DD-PBE0 predicts that Al5GaN5As (P1) (+2.4% biaxial strain in the (001) plane, other dimensions held) has a computed lowest direct band-gap energy E_dir of 1.991 eV.

PET-OMat-S (machine-learned potential) gives VPSe (Immm) (+0.75% biaxial strain in the (001) plane) a V/N of 15.4 Å³/atom.

SCAN+rVV10 predicts that Mo3Co4Sn2 (P-3m1) (+3.38% shear strain between [1-100] and [0001]) has a density of states within about 0.2 eV of the Fermi energy of 0.497 states/eV per atom, a spin polarization around the Fermi energy of 34.73 % and a largest on-site spin moment of 1.619 μ_B.

mBJ gives perovskite TlMnF3 (-1% uniaxial strain along [001]) a largest on-site spin moment of 4.601 μ_B. Experimentally, unstrained TlMnF3 (Pm-3m) has an ordered moment of 4.9 μB (for Mn, neutron powder diffraction).